HfO₄Ti (Pnc2) | HSEsol | computed band gap: 4.80 eV [experiment: HfO4Ti (orthorhombic, Pbcn): optical gap 3.42 eV (nanostructure, nanocrystalline sputtered film, allowed indirect transition, optical transmission)]
Co4GeSi3 (P21), +1.2% uniaxial strain along [010] | GFN1-xTB (tight binding) | strain-induced change in total energy: 0.479 meV/atom | uniaxial stress σ (positive in tension): 1.206 GPa
B₁₂Th (Fm-3m), ε_biax = +1.2% in the (111) plane | LDA | D(E) averaged from about 0.4 eV below to about 0.4 eV above E_F: 0.132 states/eV per atom | strain-induced change in total energy: 4.566 meV/atom | mean in-plane stress σ_∥ (positive = tensile): 7.313 GPa
Cd₄ClIP₆ (C2), ε_biax = +1.6% in the (010) plane | r2SCAN | V/N: 23.9 Å3/atom
Pb₆SeTe₅ (C2/m), ε_biax = +2.4% in the (100) plane | GFN1-xTB (tight binding) | V/N: 29.7 Å3/atom
C₂SiTi (P3m1) | PBEsol | calculated density: 3.583 g/cm^3 | nearest-neighbor distance averaged over all atoms: 1.935 Å | unit-cell edge length a: 3.183 Å | c: 15.84 Å | average distance from the Ti site to its 4 nearest neighbors: 2.002 Å
CuIn₄ (Ccce) | MS2 (remark: doubtful: it includes the strain energy of another functional's geometry) | E_f: 0.01 eV per atom
HgPbSe₂ (P4mm), under 2 GPa pressure | rVV10 (remark: doubtful: the k-mesh, or the interpolation on it, may be too coarse) | unit-cell edge length a: 5.428 Å | c: 3.704 Å | average distance from the Hg site to its 4 nearest neighbors: 2.714 Å
hcp Ag, ε_biax = -1% in the (0001) plane | LDA | D(E) averaged from about 0.2 eV below to about 0.2 eV above E_F: 0.286 states/eV per atom | Fermi velocity averaged over the Fermi surface: 13.02 10⁵ m/s | mean in-plane stress σ_∥ (positive = tensile): -2.506 GPa
CMnMoN (P-6m2) | PBEsol | V/N: 9.1 Å3/atom
CoSiTi (P-62m) | RPBE | V/N: 13.3 Å3/atom
Ba₂OSe (P3m1) | HSE06 | computed smallest valence-to-conduction band gap at the same k-point: 3.090 eV
TaNbCo6 (P4/mmm), +2.4% biaxial strain in the (100) plane | r2SCAN | computed band gap: 0.00 eV
Al2O3 (R3m) | PBE | ΔE (vs. Pna21 phase): 74.18 meV/atom
SmNi2Si (Pnma) | PBE | unit-cell edge length a: 7.164 Å | lattice constant b: 6.347 Å | c: 5.552 Å
AlInO₃ (R-3c), ε_biax = +2% in the (0001) plane | PBE | computed smallest valence-to-conduction band gap at the same k-point: 1.661 eV
alpha-ClCs | revPBE (remark: without LO-TO splitting) | top zone-centre optical mode: 67 cm⁻¹ [experiment: ClCs (Pm-3m): highest zone-centre phonon 101 cm⁻¹ (film, far-infrared transmission)]
AlMoCo6 (P-6m2), -0.8% biaxial strain in the (11-20) plane | PBE | magnetization M: 0.60 μB/atom
alpha-berlinite (AlO₄P), ε_biax = +2% in the (0001) plane | LDA | computed band gap: 5.18 eV [experiment: unstrained AlO4P (phase not stated): optical gap 8.1 eV]
BiInS₂ (P3m1), under 6 GPa pressure | LDA | V/N: 23.6 Å3/atom
GaAl3As3Sb (Pmm2) | PBEsol (remark: doubtful) | ε_∞ (isotropic average): 11.76 | n_avg (long-wavelength limit, mean over directions): 3.429
MgO₈V₄ (F-43m) | LDA | D(E) averaged from about 0.4 eV below to about 0.4 eV above E_F: 0.568 states/eV per atom | spin polarization P close to the Fermi level: 49.94 % | largest atomic spin magnetic moment: 1.351 μ_B
AlBN₂ (P-3m1) | PBE+D3(BJ) | unit-cell edge length a: 2.868 Å | calculated density: 2.232 g/cm^3 | nearest-neighbor distance averaged over all atoms: 1.656 Å
Mo₂PtRh (Pmm2) | r2SCAN (remark: doubtful) | Fermi velocity averaged over the Fermi surface: 4.353 10⁵ m/s
Co₇FeNi₈ (Fmmm) | PBE | computed band gap: 0.00 eV
W | PBE | D(E) averaged from about 0.2 eV below to about 0.2 eV above E_F: 0.448 states/eV per atom | Fermi velocity averaged over the Fermi surface: 8.004 10⁵ m/s
Hf₃O₈Sn (C2/m) | PBE | average distance from the Hf site to its 6 nearest neighbors: 2.096 Å
MoTa (Cmmm) | PBE | V/N: 16.9 Å3/atom
TaNbO5 (Pmc21), -0.75% biaxial strain in the (001) plane | PBE0@PBE | computed band gap: 5.35 eV
Ge2TeSe, sheet | HSE06@PBE (remark: doubtful) | electron affinity: 3.34 eV
Li₂NbO₆Sb (R3), in the unit cell of Li₂NbBiO₆ | PBE0@PBE | computed smallest valence-to-conduction band gap at the same k-point: 5.256 eV
Al₆CuNi₄Pt (Pm) | PBEsol | V/N: 12.4 Å3/atom